{"formula": "SrCu3Zr4O12", "sg": "Im-3", "xc": "r2SCAN and HSE06", "ε(0)": 25.3}
{"formula": "SrBiCuOSe2", "sg": "P21/m", "xc": "r2SCAN meta-GGA", "ε(0)": 28.7}
{"formula": "Ag2CdSiTeSe3", "sg": "Cm", "xc": "r2SCAN and r2SCAN+rVV10", "ε(0)": 10.7}
{"formula": "Ba2LuInSe5", "sg": "Cmc21", "xc": "r2SCAN and r2SCAN+rVV10", "ε(0)": 13.0}
{"formula": "PdO2", "sg": "P-3m1", "xc": "r2SCAN and r2SCAN+rVV10", "ε(0)": 13.7}
{"formula": "CsFe3(SeO3)2F6", "sg": "P-3m1", "xc": "r2SCAN+U and HSE06", "ε(0)": 8.9}
{"formula": "NdScO3", "sg": "Pnma", "xc": "r2SCAN meta-GGA", "ε(0)": 23.8, "experiment": "static permittivity 24.6 (capacitance at room temperature)"}
{"formula": "Sr4SnSe5", "sg": "I4", "xc": "r2SCAN and r2SCAN+rVV10", "ε(0)": 18.6}
{"formula": "Ba2NCl", "sg": "R-3m", "xc": "r2SCAN and r2SCAN+rVV10", "ε(0)": 34.9}
{"formula": "Ta2Ni3Se8", "sg": "Pbam", "xc": "r2SCAN meta-GGA", "ε(0)": 16.3}
{"formula": "SrHfGeO5", "sg": "C2/c", "xc": "r2SCAN meta-GGA", "ε(0)": 16.0}
{"formula": "LiHgPO4", "sg": "P-421m", "xc": "r2SCAN meta-GGA", "ε(0)": 8.2}
{"formula": "Rb2SnSi3O9", "sg": "P63/m", "xc": "r2SCAN meta-GGA", "ε(0)": 6.6}
{"formula": "Pb2Ti3O8", "sg": "C2/m", "xc": "r2SCAN and r2SCAN+rVV10", "ε(0)": 52.4}
{"formula": "α-SrGe(PO4)2", "xc": "r2SCAN meta-GGA", "ε(0)": 8.1}
{"formula": "CuZnV2O7", "sg": "C2", "xc": "r2SCAN and HSE06", "ε(0)": 8.7}
{"formula": "Y4O4S3", "sg": "Amm2", "xc": "r2SCAN meta-GGA", "ε(0)": 16.7}
{"formula": "BiNiB3O7", "sg": "Aem2", "xc": "r2SCAN+U and HSE06", "ε(0)": 12.2}
{"formula": "BiAl(BO3)2", "sg": "C2", "xc": "r2SCAN meta-GGA", "ε(0)": 6.9}
{"formula": "CaMg3O4", "sg": "Pmmm", "xc": "r2SCAN meta-GGA", "ε(0)": 16.6}
{"formula": "ScSbTe3", "sg": "Pnma", "xc": "r2SCAN and r2SCAN+rVV10", "ε(0)": 26.7}
{"formula": "CuGaGeS4", "sg": "I-4", "xc": "r2SCAN meta-GGA", "ε(0)": 9.6}
{"formula": "NaSmS2", "sg": "R-3m", "xc": "r2SCAN meta-GGA", "ε(0)": 13.7}
{"formula": "Cs2C2O4", "sg": "P21/c", "xc": "r2SCAN meta-GGA", "ε(0)": 6.4}